First-principles data

1. CaCuIn2 (Cmcm), at 0.5 GPa: PET-OMat-S (machine-learned potential) volume 22.5 Å³/atom; vs measured: CaCuIn2 (Cmcm) at ambient pressure: volume 22.09 Å³/atom (diffraction)
2. Ni₂CuSn (I4/mmm): r²SCAN volume 12.9 Å³/atom; vs measured: Ni2CuSn (Fm-3m): volume 13.05 Å³/atom (diffraction)
3. NaBaSF (P4/nmm), uniaxial [001] strain of +1.2%: TM volume 22.2 Å³/atom
4. chalcopyrite AgGaS2 (I-42d): PET-MAD-S 1.6 (machine-learned potential) volume 21.5 Å³/atom; vs measured: volume 21.15 Å³/atom (diffraction)
5. TaNb₂Mo₅ (I4/mmm): r²SCAN+SOC volume 16.4 Å³/atom
6. Au₂InAg₂Sb (P4̄m2): PET-OMAD-S (machine-learned potential) volume 21.8 Å³/atom
7. TaNb₂MoP₄ (Pmm2): LDA volume 15.1 Å³/atom
8. high-temperature hexagonal BaAl₂O₄, uniaxial [0001] strain of +1.5%: HSE06 volume 15.0 Å³/atom; vs measured: unstrained BaAl2O4 (P6322): volume 14.88 Å³/atom (diffraction)
9. Li₂CdPbO₄ (I4̄2m): GGA-PBEsol volume 12.6 Å³/atom
10. MgTiRuIr (F4̄3m), (111) in-plane biaxial strain of -2%: GGA-PBEsol volume 14.0 Å³/atom
11. BiGaO₃ (Pcca), (010) in-plane biaxial strain of -0.75%: r²SCAN volume 13.8 Å³/atom
12. M'-type YTaO₄: PET-MAD-S 1.6 (machine-learned potential) volume 12.3 Å³/atom; vs measured: volume 12.25 Å³/atom (diffraction)
13. LiRuF6 (P312), +1.2% biaxial strain in the (0001) plane: GGA-PBEsol volume 12.4 Å³/atom
14. NbMoN (Pmn2₁): HISS volume 12.4 Å³/atom
15. ZrTa₃C₄ (I4/mmm): r²SCAN volume 11.5 Å³/atom
16. Ba₃GeSn₂O₉ (P3̄m1): r²SCAN volume 13.3 Å³/atom
17. CdTe: MS-B86bl volume 35.6 Å³/atom; vs measured: volume 34.01 Å³/atom (diffraction)
18. SnS2 (Fd-3m), -3.6% uniaxial strain along [001]: LDA volume 22.0 Å³/atom
19. Ga2NAs (P-4m2): HSE06 volume 16.3 Å³/atom
20. ordered Cs₀.₅K₀.₅CdP (P3̄m1): GGA-PBEsol volume 29.4 Å³/atom
21. LiBeP (P6̄m2): MS2 volume 14.8 Å³/atom; vs measured: LiBeP (P4/nmm): volume 13.15 Å³/atom (diffraction)
22. W2Ti2Ge3Si5 (P4mm): GGA-PBEsol volume 14.2 Å³/atom
23. Ni₇Ag (Fm3̄m): EAM (force field) volume 11.8 Å³/atom
24. BaIn₂ (Fd3̄m): r²SCAN volume 31.2 Å³/atom